* IrCo4Al7 (Pmmm), -0.5% (001) biaxial strain: PBE largest Co–ligand distance in the first coordination shell 2.727 Å, (001) out-of-plane strain 0.194 %
* WNi (P4/mmm): PET-OMat-S (machine-learned potential) mean atomic volume 13.4 Å^3/atom
* SnGeSi6 (P-42m), under 2 GPa: PBE0@PBE calculated min. direct gap 1.214 eV
* BaNi2PAs (P4mm), -1.6% uniaxial deformation along [110]: PBE length of lattice vector a 3.947 Å, unit cell dimension c 6.230 Å, mass per unit volume 6.173 g/cc, mean nearest-neighbor separation 2.511 Å, shortest center-to-vertex distance in the Ba coordination polyhedron 3.296 Å, largest Ba–ligand distance in the first coordination shell 3.947 Å
* RuNi (R-3m), +1% (0001) biaxial strain: optB88-vdW mean atomic volume 12.7 Å^3/atom
* Pt2Co2GeSi3 (Pm), biaxially strained by +2.4% in the (001) plane, cell otherwise fixed: PET-MAD-S 1.6 (machine-learned potential) E(ε) − E(0) 18.64 meV atom⁻¹, ⟨σ∥⟩ (tension positive) 8.610 GPa
* Co2NiCu (R3m): SCAN density of electronic states g(E) within roughly 0.2 eV on either side of the Fermi level 0.772 states/eV per atom, mean Fermi speed 3.732 10⁵ m/s, spin polarization P close to the Fermi level -63.85 %, highest spin magnetic moment among all atomic sites 1.871 μB
* BiMnSe3 (C2/m): r2SCAN+rVV10 (remark: doubtful: it includes the strain energy of another functional's geometry) enthalpy of formation -0.43 eV per atom
* L12 MnNi3: PW91 calculated band-gap energy 0.00 eV; vs measured: band gap = 0 eV (ordered fcc, metallic, no gap)
* Hg4Zn4S3Te5 (P3m1), +3.6% uniaxial deformation along [1-100]: PBEsol mean atomic volume 28.1 Å^3/atom
* Cu6Hg3As4S12 (R3), +0.5% uniaxial deformation along [0001]: PBE strain averaged over the two transverse directions -0.127 %
* MnNi2Au (Pmm2): PBE mass per unit volume 11.42 g/cc, mean nearest-neighbor separation 2.519 Å, length of lattice vector a 2.783 Å, b-axis lattice constant 3.542 Å, unit cell dimension c 5.444 Å, average distance from the Ni site to its first coordination shell 2.693 Å
* Ag2ZnHgAs2S6 (P1): PET-OMat-S (machine-learned potential) enthalpy of formation -0.22 eV per atom
* Hg2SSe (R-3m): rVV10 mean atomic volume 23.8 Å^3/atom
* In2PAs (R3m): r2SCAN (remark: doubtful: it includes the strain energy of another functional's geometry) enthalpy of formation -0.37 eV per atom
* ZrTi5N6 (C2/m): PET-OMat-S (machine-learned potential) enthalpy of formation -1.76 eV per atom
* SiGeO4 (Pnc2): HSE06 calculated band-gap energy 5.42 eV
* Ti2SeS (Imm2), +1.5% (100) biaxial strain: LDA (remark: doubtful) density of electronic states g(E) within roughly 0.2 eV on either side of the Fermi level 0.184 states/eV per atom
* Mo3ReS8 (Pm): GFN1-xTB (tight binding) (remark: doubtful: it relaxed to a cell whose proportions differ from the given one's by over 8%) density of electronic states g(E) within roughly 0.4 eV on either side of the Fermi level 0.231 states/eV per atom
* GaAlO3 (R3c): PBE0@PBE calculated band-gap energy 6.42 eV; vs measured: GaAlO3 (alloy, R-3c): band gap = 6.45 eV (film, XPS energy-loss onset)
* MgCoGeO4 (Imma), +1% (010) biaxial strain: rigid-ion Morse (force field) mean atomic volume 10.6 Å^3/atom
* RuCoNi2Si8 (P2/m), under 7.5 GPa: PBE density of electronic states g(E) within roughly 0.4 eV on either side of the Fermi level 0.267 states/eV per atom
* HfTaC2 (R-3m), +2.4% uniaxial deformation along [1-100]: PET-OMAD-S (machine-learned potential) E(ε) − E(0) 7.478 meV atom⁻¹, σ_uniaxial (tensile > 0) 8.816 GPa
* W3Mo5N8 (C2/m): PBEsol enthalpy of formation -0.52 eV per atom
* Ga2AsCl (P-6m2): MACE-MPA-0 (machine-learned potential) (remark: doubtful: it includes the strain energy of another functional's geometry) enthalpy of formation -0.25 eV per atom
* half-Heusler ZrCoSb: PBE me* 1.75 m_e
* PdAuSb8 (C222): PET-OMAD-S (machine-learned potential) enthalpy of formation 0.01 eV per atom
* alabandite (MnS): HSEsol (remark: not the ground state) total magnetic moment per atom 2.50 μB per atom
* Ag3BO3 (R32), +2.4% uniaxial deformation along [0001]: PBEsol (remark: doubtful: the average over energy may be far from the value at the Fermi level itself, and can even change the other way) density of electronic states g(E) within roughly 0.2 eV on either side of the Fermi level 0.254 states/eV per atom
* Pb5SiC2 (P3m1), -1.5% (0001) biaxial strain: r2SCAN mean atomic volume 23.0 Å^3/atom
* Mg2CrMoO8 (Amm2), -2.25% uniaxial deformation along [100]: HSE06 (remark: doubtful: the run may have ended in a false, metastable or unconverged electronic or spin state) calculated min. direct gap 3.866 eV
* SnSiO4 (C2), +1.6% uniaxial deformation along [010]: PBEsol E(ε) − E(0) 0.339 meV atom⁻¹, σ_uniaxial (tensile > 0) 0.461 GPa